Task: estimate the DFT-LDA result for Sr4ICl7 [Pm, no. 6] (remark: without LO-TO splitting).
Answer: maximum zone-center phonon frequency (no LO-TO splitting) 232 cm^-1

In experiments on ZnO (P63mc), the highest zone-centre phonon is 552 cm⁻¹ (the silent B1 mode, at 10 K, by inelastic neutron scattering, on a single crystal).
Task: estimate the DFT (PBEsol) result for ZnO (remark: without LO-TO splitting).
Answer: maximum zone-center phonon frequency (no LO-TO splitting) 531 cm^-1

Task: estimate the DFT (PBEsol) result for Rb4GaVF12 [P-3m1, no. 164] (+3% uniaxial strain along [0001], other dimensions held) (remark: without LO-TO splitting).
Answer: maximum zone-center phonon frequency (no LO-TO splitting) 690 cm^-1

Task: estimate the MACE-MPA-0 (machine-learned potential) result for a sheet of AlS (on the lattice of GaS) (remark: without LO-TO splitting).
Answer: maximum zone-center phonon frequency (no LO-TO splitting) 424 cm^-1

Task: estimate the DFT (PBEsol) result for LaYO3 [P3m1] (remark: without LO-TO splitting).
Answer: maximum zone-center phonon frequency (no LO-TO splitting) 492 cm^-1

Q: What does DFT (PBE) give for Cd4S3Se [Pmm2] (+0.8% biaxial strain in the (001) plane) (remark: without LO-TO splitting)?
A: The maximum zone-center phonon frequency (no LO-TO splitting) is 270 cm^-1.

Experiment gives Ge0.875Sn0.125 (alloy, diamond cubic, biaxially strained, Fd-3m) a highest zone-centre phonon of 291.1 cm⁻¹ (film, 300 K, Raman spectroscopy).
Task: estimate the GFN1-xTB (tight binding) result for SnGe7 [P-43m, no. 215] (remark: without LO-TO splitting).
Answer: maximum zone-center phonon frequency (no LO-TO splitting) 230 cm^-1

Task: estimate the PET-MAD-S 1.6 (machine-learned potential) result for K4SnS4 [P-43m, no. 215] (remark: without LO-TO splitting).
Answer: maximum zone-center phonon frequency (no LO-TO splitting) 328 cm^-1

Q: What does DFT (r2SCAN) give for orthorhombic perovskite BaPbO3 (+1% uniaxial strain along [100], other dimensions held) (remark: without LO-TO splitting)?
A: The maximum zone-center phonon frequency (no LO-TO splitting) is 602 cm^-1.

Q: What does DFT (PBEsol) give for an atomically thin sheet of SnBiSbTe4 (remark: without LO-TO splitting)?
A: The maximum zone-center phonon frequency (no LO-TO splitting) is 165 cm^-1.

Q: What does BLYP give for GaAl3N4 [P-4m2, no. 115] (remark: without LO-TO splitting)?
A: The maximum zone-center phonon frequency (no LO-TO splitting) is 784 cm^-1.

Q: What does MACE-MPA-0 (machine-learned potential) give for CaLaScO4 [I4mm] (remark: without LO-TO splitting)?
A: The maximum zone-center phonon frequency (no LO-TO splitting) is 627 cm^-1.